{"formula": "PtIn2GeS5", "sg": "P4/mmm", "xc": "r2SCAN+rVV10", "volume [Å³/atom]": 20.1}
{"formula": "Mg4In2O6(O2)", "sg": "Cm", "xc": "r2SCAN meta-GGA", "volume [Å³/atom]": 11.0}
{"formula": "Zn3PtO5", "sg": "Pmma", "case": "non-spin-polarized", "xc": "r2SCAN meta-GGA", "volume [Å³/atom]": 11.3}
{"formula": "NbCO4", "sg": "C2/m", "xc": "r2SCAN+rVV10", "volume [Å³/atom]": 15.2}
{"formula": "TiRu2O6", "sg": "P21/c", "xc": "r2SCAN meta-GGA", "volume [Å³/atom]": 10.4}
{"formula": "BaLaMgF7", "sg": "P-1", "case": "non-spin-polarized", "xc": "r2SCAN+U", "volume [Å³/atom]": 14.6}
{"formula": "CaLa3Mg5", "sg": "P4/nmm", "xc": "r2SCAN meta-GGA", "volume [Å³/atom]": 30.4}
{"formula": "thiospinel copper cobalt sulfide", "xc": "r2SCAN meta-GGA", "volume [Å³/atom]": 15.0, "lab value": "volume 15.14 Å³/atom (diffraction)"}
{"formula": "Sc3CrN", "sg": "P-1", "xc": "DFT (PBEsol)", "volume [Å³/atom]": 16.5}
{"formula": "Ni3TiO5", "sg": "P3", "xc": "r2SCAN+U", "volume [Å³/atom]": 9.7}
{"formula": "NiVF4", "sg": "P2/c", "xc": "r2SCAN+U", "volume [Å³/atom]": 11.6}
{"formula": "TiNb2O5", "sg": "P63/mmc", "xc": "r2SCAN+U", "volume [Å³/atom]": 11.9}
{"formula": "ordered In2.5Al0.5O2", "sg": "R-3m", "xc": "r2SCAN meta-GGA", "volume [Å³/atom]": 16.1}
{"formula": "L21 MnCo2As", "xc": "r2SCAN meta-GGA", "volume [Å³/atom]": 11.8}
{"formula": "Ga5BiP4", "sg": "Pmn21", "xc": "r2SCAN+rVV10", "volume [Å³/atom]": 21.4}
{"formula": "LiBe4In4Al5Si6N20", "sg": "Pc", "xc": "HSE06 hybrid DFT", "volume [Å³/atom]": 10.2}
{"formula": "Be2Sb2O7", "sg": "P-1", "xc": "DFT (PBEsol)", "volume [Å³/atom]": 10.3}
{"formula": "Mg12Cd2Zn4Ni3O21", "sg": "Cm", "xc": "r2SCAN+U", "volume [Å³/atom]": 9.7}
{"formula": "zincblende manganese(II) selenide", "xc": "r2SCAN meta-GGA", "volume [Å³/atom]": 24.9, "lab value": "volume 24.64 Å³/atom (diffraction)"}
{"formula": "LaFeSnO5", "sg": "P21/c", "xc": "r2SCAN+U+rVV10", "volume [Å³/atom]": 14.7}
{"formula": "CaAuSF", "sg": "Cmme", "xc": "r2SCAN meta-GGA", "volume [Å³/atom]": 17.8}
{"formula": "SrMgZr2N4", "sg": "R-3m", "xc": "r2SCAN meta-GGA", "volume [Å³/atom]": 13.0}
{"formula": "YMgFe2", "sg": "P4/nmm", "xc": "r2SCAN meta-GGA", "volume [Å³/atom]": 20.0}
{"formula": "LaMg3N3", "sg": "P-6m2", "xc": "r2SCAN meta-GGA", "volume [Å³/atom]": 13.3}
{"formula": "sodium manganese dioxide", "sg": "C2/c", "xc": "r2SCAN meta-GGA", "volume [Å³/atom]": 10.5, "lab value": "NaMnO2 (C2/m): volume 10.70 Å³/atom (diffraction)"}
{"formula": "FeScSb2O6", "sg": "P-1", "xc": "r2SCAN+U+rVV10", "volume [Å³/atom]": 14.6}
{"formula": "Zr2PON", "sg": "Pmmn", "xc": "r2SCAN+rVV10", "volume [Å³/atom]": 14.4}
{"formula": "SrMnGa2O6", "sg": "P42/mmc", "xc": "r2SCAN+U", "volume [Å³/atom]": 12.3}
{"formula": "half-Heusler TiIrSb", "xc": "r2SCAN meta-GGA", "volume [Å³/atom]": 19.3}
{"formula": "calcium nitride", "sg": "R-3m", "xc": "r2SCAN meta-GGA", "volume [Å³/atom]": 21.9}
{"formula": "Sr2ZnGeS5", "sg": "Pca21", "xc": "r2SCAN meta-GGA", "volume [Å³/atom]": 23.9}
{"formula": "AgGeSb2", "sg": "I-42d", "xc": "r2SCAN meta-GGA", "volume [Å³/atom]": 29.7}